First-principles data

formula	symmetry	system	functional	remark	result	experiment
Rb$_2$Zn$_3$GeAs$_4$	C222	-	DFT (PBE)	doubtful	N(E) within ~0.2 eV of E$_F$ 0.125 states/eV per atom	-
HfTe5	Cmcm	+1% biaxial strain in the (010) plane	PBE+D3(BJ)	-	maximum distance from Te to its first-shell neighbors 3.530 Å; ε$_{zz}$ (z normal to the (010) plane) -0.338 %	-
cubic BaTiO$_3$	-	-	DFT-LDA	without LO-TO splitting	maximum zone-center phonon frequency (no LO-TO splitting) 477 cm⁻¹	BaTiO3 (P4mm): highest zone-centre phonon = 519 cm⁻¹ (polycrystal, Raman)
TaNb$_2$C$_3$	I4/mmm	-	PET-OMAD-S (machine-learned potential)	-	formation enthalpy -0.7 eV/atom	-
SnGeSe$_2$	-	isolated sheet, +1.2% biaxial strain in its plane	hybrid DFT (HSE06)	doubtful	E$_{vac}$ − E$_{CBM}$ 3.5 eV	-
SnFe$_3$Mn$_4$O$_{12}$	Im$\bar{3}$	-	DFT (r2SCAN)	-	net spin moment 0.0 Bohr magnetons per atom	-
PbGeSi$_{14}$	P$\bar{4}$2m	-	hybrid DFT (HSE06)	-	calculated band gap 0.5 eV	-
cubic AlAs	-	-3% biaxial strain in the (001) plane	DFT (PBEsol)	-	cell volume per atom 22 Å^3/atom	unstrained AlAs (F-43m): volume = 22.67 Å³/atom (diffraction)
Na$_2$ZnTaO$_4$	P$\bar{6}$m2	-	DFT (PBE)	-	ρ 5.130 g/cm^3; mean distance to the closest neighbouring atom 2.041 Å; lattice constant a 3.545 Å; cell parameter along the c axis 10.60 Å; ⟨d$_{NN}$⟩ (Ta site, 2-fold coordination) 1.915 Å	-
CoPdSi$_2$	P2$_1$	+1.2% uniaxial strain along [100]	DFT (r2SCAN)	-	N(E) within ~0.2 eV of E$_F$ 0.399 states/eV per atom; strain energy 0.709 meV per atom; uniaxial stress σ (positive in tension) 1.488 GPa	-
zincblende InP	-	-	HSE06+D3(BJ)	-	calculated lowest direct band-gap energy E$_{dir}$ 1.489 eV	band gap = 1.42 eV (zincblende)
cubic BaMoO$_3$	-	at 20 GPa	DFT (PBE)	-	min. optical phonon freq. at Γ (imag. as negative) 161.4 cm⁻¹	-